crystal; space group; case; functional; cell volume per atom [Å3/atom]; expt.
Heusler ScCu2In; Fm-3m; (001) plane strained biaxially by -2%; r²SCAN+D3(BJ)-ATM+SOC; 15.6; unstrained ScCu2In (Fm-3m): volume 16.09 Å³/atom (diffraction)
α-Ga2O3; -; +1.5% uniaxial strain parallel to [1-100]; PET-OMat-S (machine-learned potential); 10.2; unstrained Ga2O3 (C2/m): volume 10.44 Å³/atom (273 K, diffraction)
tetragonal CdBeSSe; P-4m2; -; PET-MAD-S 1.6 (machine-learned potential); 20.8; -
tetragonal Ba4AuGa; P4/mmm; -; DFT-PBEsol; 40.1; -
rhombohedral TlAsF6; R-3; (11-20) plane strained biaxially by +3%; DFT-r2SCAN; 15.8; -
triclinic GaBr2I; P-1; under 4 GPa pressure; PET-MAD-S 1.6+D3(BJ) (machine-learned potential); 28.4; -
cubic ZnTiIrGa; F-43m; -; DFT-PBEsol; 14.1; -
rhombohedral ordered Sc0.5Al0.5N; R3m; (11-20) plane strained biaxially by -1%; DFT-r2SCAN; 12.3; -
Cu3AsS4; P-43m; at 0.5 GPa; DFT-r2SCAN; 18.1; Cu3AsS4 (Pmn21) at ambient pressure: volume 18.27 Å³/atom (diffraction)
rhombohedral Ti2Ag2C; R-3m; -; MACE-MPA-0 (machine-learned potential); 15.1; -
HgCd3O4; Pmmm; +1.5% uniaxial strain along [010]; optB88-vdW; 13.9; -
cubic NbRuAs; F-43m; -; optB88-vdW; 17.9; -
tetragonal ScZrCoZn; P4mm; -; DFT-PBEsol; 16.5; -
rhombohedral ordered SrS0.5Te0.5; R-3m; -; DFT-HSE06; 32.2; -
LiSr2AuO4; P4/mmm; -; PET-OMat-S+D3(BJ) (machine-learned potential); 13.9; -
antiperovskite Sr3SnO; Pm-3m; +1.2% biaxial strain in the (001) plane; r²SCAN+SOC; 27.7; -